Calculated properties

In2SeS in R3m, sheet, 3 layers
functional: r2SCAN+D3(BJ)
calculated smallest direct gap: 1.422 eV

monoclinic In₃Al₃As₅Sb in Cm
functional: PET-MAD-S 1.6 (machine-learned potential)
energy of formation: -0.4 eV/atom

monoclinic ordered TiGe₀.₅Si₁.₅ in C2
functional: RPBE
density of states within about 0.2 eV of the Fermi level: 0.357 states/eV per atom

orthorhombic PtCuAsS₂ in Cmc2₁, neutral sulfur monovacancy (next to 2 Cu and 2 Pt), 30-atom cell
functional: optB88-vdW
remark: doubtful: the average over energy may be far from the value at the Fermi level itself, and can even change the other way
density of states within about 0.4 eV of the Fermi level: 0.236 states/eV per atom

B4 ZnO, (101̄0) facet, 5.6 Å film
functional: PBEsol
ionization energy: 5.9 eV
observed: ionisation energy = 7.82 eV ((10-10) face)

2H-CuScO2 in P63/mmc, (11-20) surface, 8.1 Å film
functional: PBE
ionization energy: 4.3 eV

B1 LiCl
functional: PBE
highest zone-centre vibration of the computed cell: 210.6 cm⁻¹

hexagonal V₂CrTa₃C₆ in P6̄
functional: revPBE
volume: 11 Å³/atom

rhombohedral InGaO₃ in R32
functional: PBE
energy of formation: -1.6 eV/atom

KC in Immm, (100) surface, 11.7 Å film
functional: HSE03
ionization energy: 4.5 eV

Mo in Im-3m, (001) surface, 9.4 Å film
functional: PBE
work function: 3.9 eV
observed: work function = 4.53 eV (bcc, single crystal, (001) face)

Mo₃Se₂S₄, neutral sulfur on the selenium site in a sheet, 36-atom cell
functional: PBE
remark: doubtful
electron affinity: 4.1 eV